First-principles data

With DFT-r2SCAN, we obtain for Ba2Au3SnGe4 (P-4m2) an atomic volume of 23.6 Å^3/atom.
When Rb3AuO (Pm-3m) is measured, the volume is 33.29 Å³/atom (diffraction). Calculations on Rb3AuO (P63/mmc) with r2SCAN+rVV10 yield an atomic volume of 31.5 Å^3/atom.